Simulation summary

Formula  Symmetry  measured  Functional  Remark  Total magnetic moment per atom [μ_B/atom]
Mg2MnGa6  R-3m  -  DFT (r2SCAN)  -  0.00
Hf₄MgN₅  C2/m  -  DFT (r2SCAN)  -  0.00
Sc4SnS2  Cmcm  -  DFT (r2SCAN)  -  0.00
lanthanum oxytelluride (La₂O₂Te)  P3̄m1  -  r²SCAN+rVV10  -  0.00
Al2Ti7O15  C2/m  -  DFT (r2SCAN)  the magnetic order is undecided  0.13
AgAlSTe  Cc  -  r²SCAN+rVV10  -  0.00
kesterite AgCuSe₄SnZn  -  -  DFT (r2SCAN)  -  0.00
Li₇O₆Ta  R3  -  r²SCANh  -  0.00
Ti2Tc3  I4/mmm  -  DFT (r2SCAN)  -  0.00
Mg2SnO4  Cmc21  -  r²SCAN0  -  0.00
CaPb₃Se₄  Pm3̄m  -  r²SCAN+rVV10  -  0.00
AlMnS₇Sm₃  P6₃  -  DFT (r2SCAN)  4f moments left out  0.00
lanthanum metaphosphate (LaP₃O₉)  C222₁  -  r²SCAN+rVV10  -  0.00
KLuTe₃Zn  Cmcm  -  r²SCAN+rVV10  -  0.00
MnNa₂S₄Sn  P2/m  -  r²SCAN+rVV10  -  0.00
N₆W₅  P6₃/mcm  -  r²SCAN+rVV10  -  0.00
GaIrO4  I41md  -  DFT (r2SCAN)  -  0.00
Y3AuO  Cmcm  -  r²SCAN+rVV10  -  0.00
PdSrTl₂  Cmcm  -  DFT (r2SCAN)  -  0.00
potassium strontium vanadate (KSrVO₄)  P2₁2₁2₁  -  r²SCAN+rVV10  -  0.00
BrF₅O₃Te  P2₁/c  -  r²SCAN+rVV10  -  0.00
BaBi2O4  C2/m  -  DFT (r2SCAN)  -  0.00
GeTc₂  I4/mmm  -  DFT (r2SCAN)  -  0.00
O₆Si₂Zr  C2/c  -  r²SCANh  -  0.00
Hf₃O₈Ti  I4̄2m  -  r²SCAN+rVV10  -  0.00
CrNb₃S₆  P6₃22  net moment = 0.29 μB/atom (give or take 0.1, with its helix polarised by a field, at a low temperature, by magnetometry, on a single crystal)  DFT (r2SCAN)  -  0.30
Cd4ZnSe5  I-4  -  r²SCAN+rVV10  -  0.00
Ba₂Cd₆Ge₃  P6̄2m  -  DFT (r2SCAN)  -  0.00
Al₄FeRh₃  P4/mmm  -  DFT (r2SCAN)  the magnetic order is undecided  0.07
CuSb₂Y  P4/nmm  -  DFT-PBEsol  -  0.00
Mg₂Zr  I4/mmm  -  DFT (r2SCAN)  -  0.00
Al₂CuTi  P4/mmm  -  DFT (r2SCAN)  -  0.00